formula  space group  case  expt.  functional  remark  result
Al₃Ga₂P₄As  Imm2  +2.4% (010) biaxial strain, out-of-plane dimension fixed  -  HSE06  -  theoretical Eg 2.15 eV
MgRhZn  Amm2  +1% biaxial strain in the (100) plane  -  r2SCAN+rVV10  -  density of states within about 0.2 eV of the Fermi energy 0.245 states/eV per atom
Ga₇Hf  Fm3̄m  -  -  OFR2  -  density of states within about 0.2 eV of the Fermi energy 0.462 states/eV per atom
TiTe₃ (titanium tritelluride)  P2₁/m  -  -  r2SCAN+SOC  -  theoretical Eg 0.00 eV
BeNa₂GeSe₃S  P1  +1.5% (001) biaxial strain, out-of-plane dimension fixed  -  PBEsol  -  E(ε) − E(0) 2.814 meV/atom; mean in-plane stress (negative in compression) 1.276 GPa
Zr2VB4  Immm  -  -  r²SCAN  without LO-TO splitting  highest-frequency Γ mode without LO–TO splitting 877 cm⁻¹
SnCuNi  I4/mmm  -  -  PET-OMAD-S (machine-learned potential)  -  shear modulus (VRH average) 47.10 GPa; Hill-averaged Young's modulus 126.0 GPa; C11 163.8 GPa; C12 110.9 GPa; C13 108.7 GPa; C33 181.4 GPa
GaIn₂Sc₃N₆  P3m1  +1.12% shear, axes [11̄00] and [0001]  -  r²SCAN  -  ⟨dNN⟩ 2.072 angstrom; smallest first-neighbour distance of indium 2.137 angstrom; first-shell In bond distance (max.) 2.189 angstrom
PdSrO₃  C2/m  -  -  r2SCAN+D3(BJ)-ATM  -  theoretical min. direct gap 2.007 eV
AlMgTlCl₆  P312  -  -  LDA  -  heat of formation -1.71 eV/atom
Ga₇Au  Fm3̄m  -  -  HSE06  -  theoretical Eg 0.00 eV
LiMgPdSn-type CoFeVSi  -  -  CoFeVSi (alloy, Fm-3m): saturation moment per atom = 0.525 μB (film, 10 K, saturation magnetisation)  AM05  -  net magnetization 0.48 μ_B/atom